Computed values

Calculations on B4N3P in Pmm2 with PBE+D3(BJ) yield a calculated minimum vertical band gap of 0.409 eV.

With MACE-MPA-0 (machine-learned potential), we obtain for anti-CdI2-type CTa2 an atomic volume of 13.8 Å³ per atom. Measurements on it find a volume of 13.77 Å³/atom (293 K, diffraction).

With GGA-PBEsol, we obtain for B4 magnesium selenide a formation energy per atom of -1.22 eV per atom. Measurements on MgSe (NaCl type (B1), Fm-3m) find a formation enthalpy of -272 kJ/mol (298 K).

With HSE06@PBE, we obtain for Tl3AsS3 in R3m (-2% biaxial strain in the (11-20) plane) a calculated band gap Eg of 1.35 eV.

With PBE0, we obtain for HfSnS4 in P-3m1 (at 0.5 GPa) a calculated band gap Eg of 2.37 eV.

Calculations on InB3N2As2 in Pmm2, No. 25 with SevenNet-0 (machine-learned potential) (remark: doubtful: it includes the strain energy of another functional's geometry) yield a formation energy per atom of 0.31 eV per atom.

With GGA-PBEsol, we obtain for Zn8S7Se in P3m1, No. 156 (under 10 GPa pressure) an a-axis lattice constant of 3.681 angstrom, a lattice constant c of 24.12 angstrom, a crystallographic density Dx of 4.848 g/cm³, a ⟨dNN⟩ of 2.249 angstrom, a distance from selenium to the closest atom in its first coordination shell of 2.321 angstrom and a maximum first-shell bond length around selenium of 2.347 angstrom.

Calculations on TaWMoP3 in Cm with vdW-DF-cx yield a N(E) within ~0.2 eV of EF of 0.496 states/eV per atom.

With GGA-PBEsol, we obtain for NaKGeF6 in F-43m, No. 216 ((001) biaxial strain, ε = -0.5%) a calculated band gap Eg of 5.97 eV.

Calculations on TiTaN2 in P4/mmm, No. 123 (+2.4% equibiaxial strain in (001), other strain components zero) with GGA-PBEsol yield a N(E) within ~0.2 eV of EF of 0.436 states/eV per atom and a mean Fermi speed of 8.465 10⁵ m/s.

Calculations on PdCoFe2 in P4/mmm, No. 123 ([100]–[001] shear strain: +3%) with GGA-PBEsol yield a N(E) within ~0.2 eV of EF of 0.972 states/eV per atom, a mean Fermi speed of 3.538 10⁵ m/s, an electron spin polarization in an energy window around EF of -64.84 %, a max. atomic spin moment ms of 2.707 Bohr magnetons, a total energy per atom referenced to zero strain of 4.236 meV atom⁻¹ and a shearing stress of 3.686 GPa.

Calculations on Y4O3S3 in P2/m, No. 10 with SCAN (remark: doubtful: it includes the strain energy of another functional's geometry) yield a formation energy per atom of -2.93 eV per atom.

Calculations on AlScLa2S6 in P4/mmm, No. 123 with GGA-PBEsol yield a formation energy per atom of -1.63 eV per atom.

With r2SCAN+rVV10, we obtain for carborundum in P63/mmc, No. 194 (under 8 GPa pressure) a lowest zone-center optical phonon frequency (negative if imaginary) of 27.13 cm^-1.

Calculations on BiSc2O4Cl in P4/mmm, No. 123 with MACE-MPA-0 (machine-learned potential) yield a formation energy per atom of -2.63 eV per atom.

Calculations on Hf3CN2 in C2/m (C2/m order with 44% unlike pairs) with GGA-PBEsol yield a N(E) within ~0.4 eV of EF of 0.246 states/eV per atom and a total energy with respect to the C2/m configuration with 50% unlike-atom pairs of -0.574 meV atom⁻¹.

Calculations on NiFeSr2O6 in P4/mmm, No. 123 ([001]–[100] shear strain: +1.12%) with GGA-PBE yield a calculated band gap Eg of 0.00 eV.

Calculations on molybdenum tetraboride in Immm, No. 71 with r2SCAN+rVV10 yield a N(E) within ~0.4 eV of EF of 0.087 states/eV per atom.

With DFT-LDA, we obtain for WCs4TeO6 in P3, No. 143 an a-axis lattice constant of 6.644 angstrom, a lattice constant c of 7.839 angstrom, a crystallographic density Dx of 5.203 g/cm³, a ⟨dNN⟩ of 2.208 angstrom, a distance from oxygen to the closest atom in its first coordination shell of 1.778 angstrom and a maximum first-shell bond length around oxygen of 1.870 angstrom.

With GGA-PBEsol, we obtain for MnZnO2 in Cm a max. atomic spin moment ms of 4.135 Bohr magnetons.

Calculations on ReTaS2Te2 in P3m1, No. 156 with PET-OMAD-S (machine-learned potential) (remark: doubtful: it includes the strain energy of another functional's geometry) yield a formation energy per atom of -0.37 eV per atom.

With revPBE, we obtain for MoW2Nb3 in P3m1, No. 156 (+1.6% [11-20] uniaxial strain) a calculated band gap Eg of 0.00 eV.

Calculations on a two-dimensional structure of SnSTe with r²SCAN yield a N(E) within ~0.2 eV of EF of 0.196 states/eV per atom.

Calculations on Zn2MgSe3 in P3m1, No. 156 with GGA-PBEsol yield an electron effective mass m* of 0.11 mₑ.

Calculations on GaMo2C MAX phase in P63/mmc, No. 194 ((0001) biaxial strain, ε = +2.4%) with r2SCAN+rVV10 yield a N(E) within ~0.2 eV of EF of 0.530 states/eV per atom.

With GGA-PBEsol, we obtain for 2H-copper scandium oxide in P63/mmc, No. 194 (-3% equibiaxial strain in (0001), other strain components zero) (remark: doubtful) a direction-averaged hole mass mh (harmonic mean) of 1.565 mₑ and a mean in-plane normal stress in the tension-positive convention of -9.949 GPa.

With GGA-PBE, we obtain for WC-type tungsten mononitride a bulk modulus B0 of 376 GPa. Experimentally, WN (P-6m2) has a bulk modulus of 383 GPa.

With DFT-LDA, we obtain for Fe3PdPtNi in P3m1 (on the lattice of Fe3CoPtNi) an electron spin polarization in an energy window around EF of -10.47 % and a max. atomic spin moment ms of 2.584 Bohr magnetons.

Calculations on ScMo2Cr in P2/m with GGA-PBEsol yield a N(E) within ~0.2 eV of EF of 1.066 states/eV per atom and a mean Fermi speed of 3.516 10⁵ m/s.

Calculations on Ni3PdGeSi3 in Pm, No. 6 with GGA-PBEsol yield a distance from germanium to the closest atom in its first coordination shell of 2.294 angstrom and a maximum first-shell bond length around germanium of 2.801 angstrom.

With GGA-PBEsol, we obtain for TiCaBaO4 in I4mm, No. 107 (at the lattice parameters of BaSrTiO4) a ⟨dNN⟩ of 2.127 angstrom and an average distance from the Ca site to its 9 nearest neighbors of 2.679 angstrom.

With GGA-PBEsol, we obtain for SnGe2S3 in P-3m1 (remark: without LO-TO splitting) a highest-frequency Γ mode without LO–TO splitting of 248 cm^-1.